ordered SnSe0.2S0.8 (space group Ama2, #40) by r2SCAN meta-GGA -> computed E_gap 0.64 eV [lab value: SnSe0.2S0.8 (alloy, orthorhombic, Pnma): smallest direct gap 1.2 eV (film, UV-Vis transmission)]
MgBeSi2N4 (space group Pmn21, #31) by DD-RSH-CAM -> computed E_gap 6.82 eV
Ta3Zn2GaC (space group Fd-3m, #227) by r2SCAN meta-GGA -> computed E_gap 0.00 eV
pyrite-type CdSe2 (space group Pa-3) by HSE06 hybrid DFT -> computed E_gap 1.49 eV
CuPt-ordered Ga0.5Al0.5As (space group R3m, #160) by HSE06 hybrid DFT -> computed E_gap 1.69 eV
MnCoP4 (space group P21212, #18) by r2SCAN meta-GGA -> computed E_gap 0.00 eV
ordered Na0.5Li0.5BC (space group P-6m2, #187) by TASK -> computed E_gap 0.15 eV
LiBa4Ge2ON5 (space group P-1, #2) by HSE06 hybrid DFT -> computed E_gap 2.79 eV
Li3MgNiO2F3 (space group I4mm, #107) by r2SCAN meta-GGA -> computed E_gap 2.74 eV
TiAgAu3 (space group Cm) by DFT-LDA -> computed E_gap 0.00 eV
CuAuWTe4 (space group Ama2, #40) by r2SCAN meta-GGA -> computed E_gap 0.66 eV
CdSn3GeTe4Se (space group P3m1, #156) by r2SCANh -> computed E_gap 0.45 eV
RbCu3O2 (space group P-3m1, #164) by HSE06 hybrid DFT -> computed E_gap 2.75 eV
Cs2LiAsO3 (space group P21/m) by r2SCAN meta-GGA -> computed E_gap 3.39 eV
breathing pyrochlore CuInCr4S8 by HSE06 hybrid DFT -> computed E_gap 1.84 eV
BaMg2WN4 (space group P3121, #152) by DD-RSH-CAM with spin-orbit coupling -> computed E_gap 4.01 eV
ZnTa2O6 (zinc tantalate) (space group R3, #146) by r2SCANh -> computed E_gap 4.77 eV [lab value: ZnTa2O6 (Pbcn): band gap 4.36 eV]
BeB2S4 (space group I-4) by HSE06 hybrid DFT -> computed E_gap 3.30 eV
ordered ZnGeSb1.5As0.5 (space group C2, #5) by r2SCAN meta-GGA (remark: without spin-orbit coupling) -> computed E_gap 0.17 eV
Ti2MoB (space group Cmcm, #63) by r2SCAN meta-GGA -> computed E_gap 0.00 eV
ordered In0.8Ga0.2N (space group I-4, #82) by r2SCAN+rVV10 -> computed E_gap 0.18 eV [lab value: In0.8Ga0.2N (alloy, P63mc): band gap 0.98 eV (film, 10 K, photoluminescence)]
GeTe2O8 (space group C2/m, #12) by HSE06 hybrid DFT -> computed E_gap 2.52 eV
Rh2O3 (space group R-3c) by HSEsol -> computed E_gap 2.55 eV [lab value: band gap 1.4 eV (I)]
Mg2GeTe4 (space group Pnma, #62) by r2SCAN meta-GGA -> computed E_gap 0.72 eV